Calculated properties

We ran LDA on GaCl3 (#167) and found that its cell volume per atom is 20 Å³/atom. Experimentally, GaCl3 (C2/m) has a volume of 29.31 Å³/atom (diffraction).
We ran PBE on rocksalt SrS (4 GPa) and found that its cell volume per atom is 26 Å³/atom. Measurements on SrS (Fm-3m) at ambient pressure find a volume of 27.14 Å³/atom (diffraction).
When bcc Rb (-0.8% isotropic strain within the (001) plane) is calculated with PBEsol (remark: doubtful: the k-mesh, or the interpolation on it, may be too coarse), the cell volume per atom is 87 Å³/atom. As measured, unstrained Rb (Im-3m) has a volume of 88.70 Å³/atom (90 K, diffraction).
When rutile-type IrO2 is calculated with PBEsol, the cell volume per atom is 11 Å³/atom. In the lab, IrO2 (P42/mnm) shows a volume of 10.68 Å³/atom (diffraction).
We ran rigid-ion Morse (force field) on rutile GeO2 (P42/mnm) (at 1.5 GPa) and found that its cell volume per atom is 9 Å³/atom. Experimentally, GeO2 (P42/mnm) at ambient pressure has a volume of 9.26 Å³/atom (diffraction).
We ran LDA on NaTl-type LiAl (uniaxial strain ∥ [110]: +2%) and found that its cell volume per atom is 16 Å³/atom.
When low-temperature LaIr2Si2 is calculated with LDA, the cell volume per atom is 17 Å³/atom. In the lab, it shows a volume of 17.18 Å³/atom (diffraction).
We ran r2SCAN on GaAlN2 (P4/mmm) (-2% uniaxial strain along [001]) and found that its cell volume per atom is 9 Å³/atom.
When Si-II is calculated with PBEsol, the cell volume per atom is 15 Å³/atom. Experimentally, Si (Fd-3m) has a volume of 20.02 Å³/atom (diffraction).
We ran optB88-vdW on Hf2CN (#166) and found that its cell volume per atom is 12 Å³/atom.
We ran Stillinger-Weber (force field) on ordered Cd0.5Zn0.5S (#115) (-2.4% isotropic strain within the (001) plane) and found that its cell volume per atom is 22 Å³/atom.
When VSe (P63/mmc) is calculated with PBE (remark: not the ground state), the cell volume per atom is 18 Å³/atom. In the lab, it shows a volume of 16.59 Å³/atom (diffraction).
We ran rSCAN on ordered Sc0.5Ga0.5N (#166) (+1% isotropic strain within the (0001) plane) and found that its cell volume per atom is 11 Å³/atom.
When HfNbN2 (#187) is calculated with r2SCAN, the cell volume per atom is 11 Å³/atom.
When rock-salt TiC (Fm-3m) (+1.6% biaxial strain in the (001) plane) is calculated with r2SCAN, the cell volume per atom is 10 Å³/atom. As measured, unstrained TiC (Fm-3m) has a volume of 10.13 Å³/atom (diffraction).
When SnSi3 (P-4m2) is calculated with PET-OMat-S (machine-learned potential), the cell volume per atom is 24 Å³/atom.
We ran revPBE on MgCNi3 (#221) (-2.4% isotropic strain within the (001) plane) and found that its cell volume per atom is 11 Å³/atom.
We ran PBE on β-brass (CuZn) (#221) (-1% isotropic strain within the (111) plane) and found that its cell volume per atom is 13 Å³/atom. Experiment gives unstrained CuZn (Pm-3m) a volume of 12.77 Å³/atom (diffraction).
We ran PBEsol on B2 TiFe and found that its cell volume per atom is 12 Å³/atom. As measured, it has a volume of 13.18 Å³/atom (diffraction).
When γ-CuBr (F-43m) (at 0.5 GPa) is calculated with SevenNet-0 (machine-learned potential), the cell volume per atom is 23 Å³/atom. Experimentally, CuBr (F-43m) at ambient pressure has a volume of 23.03 Å³/atom (diffraction).
We ran PET-MAD-S 1.6 (machine-learned potential) on ScYAlN3 (P3m1) and found that its cell volume per atom is 11 Å³/atom.
We ran PET-MAD-S 1.6 (machine-learned potential) on 3R-CaSi2 (4 GPa) and found that its cell volume per atom is 21 Å³/atom. Measurements on CaSi2 (P-3m1) at ambient pressure find a volume of 22.25 Å³/atom (diffraction).
We ran PBEsol on Li2RhIn (#216) and found that its cell volume per atom is 15 Å³/atom.
When ordered Ta0.5Nb0.5W (#123) is calculated with PBE, the cell volume per atom is 17 Å³/atom.
When c-BN (uniaxial strain ∥ [110]: -3%) is calculated with GFN1-xTB (tight binding), the cell volume per atom is 6 Å³/atom. In experiments on unstrained BN (F-43m), the volume is 5.91 Å³/atom (diffraction).
We ran PBE on SrWSe4 (#88) and found that its cell volume per atom is 31 Å³/atom.
When body-centered cubic Li (body-centred cubic before optimization) is calculated with r2SCAN, the cell volume per atom is 21 Å³/atom. As measured, it has a volume of 21.61 Å³/atom (293 K, diffraction).
When WVN (P4/nmm) is calculated with PET-OMAD-S (machine-learned potential), the cell volume per atom is 11 Å³/atom.
When HfZrCAs (P3m1) is calculated with PBEsol, the cell volume per atom is 16 Å³/atom.
When L12 PdCu3 (#221) is calculated with EAM (force field), the cell volume per atom is 13 Å³/atom. In experiments on it, the volume is 12.56 Å³/atom (diffraction).
When BeZn2S2Se (#156) (+1.5% isotropic strain within the (0001) plane) is calculated with PBEsol+U, the cell volume per atom is 19 Å³/atom.
We ran PBEsol on B2 PdCa and found that its cell volume per atom is 21 Å³/atom.